Simulation summary

Within r2SCAN+rVV10, NiAu intermetallic (No. 166) is found to have an average volume per atom of 14 A^3/atom. Sc4InAl3N8 (R3m) was studied in N12, where its average volume per atom equals 10 A^3/atom. Within mBEEF, hafnium zirconium molybdenum germanide (HfZrMo₂Ge₂) (No. 107) is found to have an average volume per atom of 17 A^3/atom. Rb2AsPS4 (P1) was studied in HSE06 hybrid DFT, where its average volume per atom equals 32 A^3/atom. Hf3Te (Pm-3n) was studied in PET-OMAD-S (machine-learned potential), where its average volume per atom equals 21 A^3/atom. ScRh2Ni (P4/mmm) was studied in r2SCAN+rVV10, where its average volume per atom equals 14 A^3/atom. molybdenum nitride (MoN₂) (No. 194) (at 5 GPa) was studied in r2SCAN meta-GGA, where its average volume per atom equals 9 A^3/atom. Bi2Te3 (R3m) was studied in optB88-vdW, where its average volume per atom equals 37 A^3/atom. As measured, Bi2Te3 (R-3m) has a volume of 33.95 Å³/atom (diffraction). TiNi₃Pt intermetallic (No. 8) was studied in SevenNet-l3i5 (machine-learned potential), where its average volume per atom equals 13 A^3/atom. Within HISS, C54 TiSi₂ is found to have an average volume per atom of 14 A^3/atom. In experiments on it, the volume is 14.14 Å³/atom (diffraction). beryllium sulfide (BeS) (No. 136) was studied in r2SCAN meta-GGA, where its average volume per atom equals 15 A^3/atom. In₄BiSb₃S₁₂ (No. 6) was studied in DFT (PBEsol), where its average volume per atom equals 23 A^3/atom. Within B1WC, TaRhSn (F-43m) is found to have an average volume per atom of 19 A^3/atom. Within DFT-LDA, ZrTiNi₆ intermetallic (No. 65) is found to have an average volume per atom of 12 A^3/atom. Ta₂GeP (No. 7) was studied in DFT-LDA, where its average volume per atom equals 16 A^3/atom. GaAl₅N₃P₃ (No. 156) was studied in r2SCAN meta-GGA, where its average volume per atom equals 15 A^3/atom.